{"compound": "Nb2Se", "space_group": "P4/nmm", "method": "GFN1-xTB (tight binding)", "remark": "doubtful: it relaxed to a cell whose proportions differ from the given one's by over 8%", "average volume per atom [Å³ per atom]": 17.4, "measured": "Nb2Se (C2/m): volume 18.51 Å³/atom (diffraction)"}
{"compound": "ScTaO4", "space_group": "Cmmm", "method": "rSCAN", "formation energy [eV atom⁻¹]": -3.48}
{"compound": "BaZrHf2O7", "space_group": "C2", "method": "DFT-PBEsol", "bulk modulus K [GPa]": 153}
{"compound": "Zn2SbPO6", "space_group": "Cmcm", "method": "PET-OMat-S (machine-learned potential)", "remark": "without LO-TO splitting", "top zone-centre optical mode [1/cm]": 1100}
{"compound": "n = 2 Ruddlesden–Popper Sr3Ti2O7", "system": "(100) in-plane biaxial strain of +0.75%", "method": "TASK", "theoretical smallest direct gap [eV]": 3.060}
{"compound": "As2SeTe2", "space_group": "R-3m", "system": "fixed Sc2SeTe2 cell", "method": "r²SCAN+rVV10", "bulk modulus K [GPa]": 28}
{"compound": "Ge7Si2C3", "space_group": "Cm", "method": "MACE-MPA-0 (machine-learned potential)", "bulk modulus K [GPa]": 135}
{"compound": "Mo2IrAg2Pt3", "space_group": "Pmm2", "method": "DFT-r2SCAN", "distance from Pt to its farthest first-shell neighbor [Å]": 2.858}
{"compound": "Au8Zn3", "space_group": "C2/m", "method": "DFT-r2SCAN", "formation energy [eV atom⁻¹]": -0.14}
{"compound": "HfCuSi2", "space_group": "P4/nmm", "method": "HISS", "bulk modulus K [GPa]": 147}
{"compound": "AgTl5", "space_group": "P4/mmm", "method": "DFT-HSE06", "theoretical VBM–CBM gap [eV]": 0.00}
{"compound": "Ta2B", "space_group": "I4/mcm", "system": "+4.5% (001) biaxial strain, out-of-plane dimension fixed", "method": "DFT-r2SCAN", "electronic DOS in a window of about ±0.2 eV centered on the Fermi energy [states/eV per atom]": 0.480, "E(ε) − E(0) [meV per atom]": 95.58, "mean in-plane stress σ∥ (positive = tensile) [GPa]": 22.87}